Formula, Space group, Case, Theory, Result, experiment
ZrAlFe4, "Pmma, no. 51", spins ferromagnetic, PBEsol, cell parameter a 4.821 Å; unit-cell edge length b 4.733 Å; c lattice constant 6.759 Å; crystal density 7.355 g/cm³; mean nearest-neighbor separation 2.463 Å, -
ordered Hf0.5Zr0.5VS4, "P2/m, no. 10", -, PBE+D3(BJ), cell parameter a 5.929 Å; unit-cell edge length b 3.412 Å; c lattice constant 11.14 Å; crystal density 4.628 g/cm³; mean nearest-neighbor separation 2.412 Å; β angle of the conventional unit cell 90.19 degrees, -
LiCd5O3F5, R3m, +1% biaxial strain in the (0001) plane, PBEsol, cell parameter a 6.764 Å; c lattice constant 15.93 Å; crystal density 5.619 g/cm³; mean nearest-neighbor separation 2.156 Å; shortest bond length from O to its first coordination sphere 2.141 Å; longest O bond length in the first coordination shell 2.247 Å, -
RbNiGeO4, "Pna2_1, no. 33", -, PBE+U, cell parameter a 8.947 Å; unit-cell edge length b 9.460 Å; c lattice constant 5.609 Å, -
SnSi5Ge6, "P3m1, no. 156", +3% biaxial strain in the (0001) plane, PBEsol, cell parameter a 4.081 Å; c lattice constant 19.51 Å; crystal density 4.100 g/cm³; mean nearest-neighbor separation 2.437 Å; shortest bond length from Sn to its first coordination sphere 2.572 Å; longest Sn bond length in the first coordination shell 2.646 Å, -
Cr3SnAs7, P-1, -, PBE, cell parameter a 6.691 Å; unit-cell edge length b 6.817 Å; c lattice constant 11.20 Å, -
IrPtP2F2, "P3m1, no. 156", at 1.5 GPa, rev-vdW-DF2, cell parameter a 3.383 Å; c lattice constant 9.667 Å; crystal density 8.445 g/cm³; mean nearest-neighbor separation 2.301 Å, -
ordered Hf0.5Zr0.5N, "P-6m2, no. 187", -, PBEsol, cell parameter a 3.082 Å; c lattice constant 5.774 Å; crystal density 10.41 g/cm³; mean nearest-neighbor separation 2.281 Å, -
SrCa2V2O8, R-3m, -, PBE+U, cell parameter a 5.643 Å; c lattice constant 19.32 Å, -
KMgSb, "P4/nmm, no. 129", -3% biaxial strain in the (110) plane, LDA, cell parameter a 4.694 Å; c lattice constant 7.807 Å; crystal density 3.579 g/cm³; mean nearest-neighbor separation 3.047 Å; shortest bond length from Mg to its first coordination sphere 2.858 Å; longest Mg bond length in the first coordination shell 2.858 Å, "unstrained KMgSb (P4/nmm): a = 4.812, c = 8.202 Å (diffraction)"
HfNbGe4, "F222, no. 22", -, PBE, cell parameter a 5.163 Å; unit-cell edge length b 8.832 Å; c lattice constant 9.039 Å; crystal density 9.056 g/cm³; mean nearest-neighbor separation 2.693 Å; shortest bond length from Ge to its first coordination sphere 2.681 Å, -
Ir11Ni, "P-6m2, no. 187", at 4 GPa, PBE, cell parameter a 2.725 Å; c lattice constant 26.37 Å; crystal density 21.27 g/cm³; mean nearest-neighbor separation 2.687 Å; shortest bond length from Ir to its first coordination sphere 2.582 Å; longest Ir bond length in the first coordination shell 2.734 Å, -